Zn3MoO6 [R3] was studied in RS-DDH, where its calculated band gap equals 3.4 eV. Within DFT-PBEsol, PbRuTeO6 [P312, trigonal] (+2% isotropic strain within the (0001) plane) is found to have a frequency of the lowest Γ-point optical mode (negative values denote imaginary frequencies) of 77.51 cm⁻¹. Within MACE-MPA-0 (machine-learned potential), ordered Ba0.5Sr1.5AuO2I [Cm, monoclinic] is found to have a G_VRH of 13.09 GPa, an aggregate Young's modulus Y (VRH) of 35.42 GPa, a highest Γ-point phonon frequency of the simulation cell of 516.7 cm⁻¹, an energy of mixing ΔE_mix (reference states: Ba2AuO2I and Sr2AuO2I, both in space group R-3m) of 6.032 meV/atom, a polycrystalline Poisson's ratio ν (Hill average) of 0.353 and an isotropic aggregate VP of 3.157 km s⁻¹. the lead germanide PbGe5 [P-4m2, tetragonal] was studied in DFT-PBEsol (remark: without LO-TO splitting), where its highest-frequency Γ mode without LO–TO splitting equals 266 cm⁻¹. BaFeTeO6 [P312, trigonal] was studied in PBEsol+SOC, where its largest local spin magnetic moment μ_spin equals 1.762 μB and its magnitude of the largest atomic orbital magnetic moment equals 0.003 μB. Within r2SCAN+SOC, V4WRu intermetallic [P4/mmm, tetragonal] is found to have an atomic volume of 14 A^3/atom. Within WC, the barium molybdenum fluoride BaMoF6 [R-3m, rhombohedral] is found to have a largest local spin magnetic moment μ_spin of 1.546 μB. Within DFT-PBEsol, PuCl3 [P63/m] (+1.5% biaxial strain in the (0001) plane) is found to have an atomic volume of 24 A^3/atom. In experiments on unstrained PuCl3 (P63/m), the volume is 24.99 Å³/atom (diffraction). Within DFT (r2SCAN), BaMgAg2Zn intermetallic [Imm2, orthorhombic] is found to have an atomic volume of 25 A^3/atom. Within DFT (LDA), the zirconium iridium antimonide ZrIrSb [F-43m, cubic] is found to have a heat of formation of -0.9 eV per atom. Ba2FeGa [R3m] was studied in DFT-PBEsol, where its magnetic moment equals 0.0 Bohr magnetons per atom. Within GAM, YZrPb intermetallic [P4/nmm, tetragonal] is found to have a N(E) within ~0.4 eV of EF of 0.957 states/eV per atom. ordered NbMo2.5W0.5 [I4/mmm, tetragonal] was studied in hybrid DFT (HSE06), where its bulk modulus B0 equals 270 GPa. Within DFT-PBEsol, In4As2NP [Cm, monoclinic] is found to have an atomic volume of 24 A^3/atom. Al5P4As [I-4] (at 0.5 GPa) was studied in DFT (LDA), where its atomic volume equals 20 A^3/atom. beta-tellurium trioxide (pressurized to 4 GPa) was studied in DFT-PBEsol, where its calculated lowest direct band-gap energy E_dir equals 1.513 eV.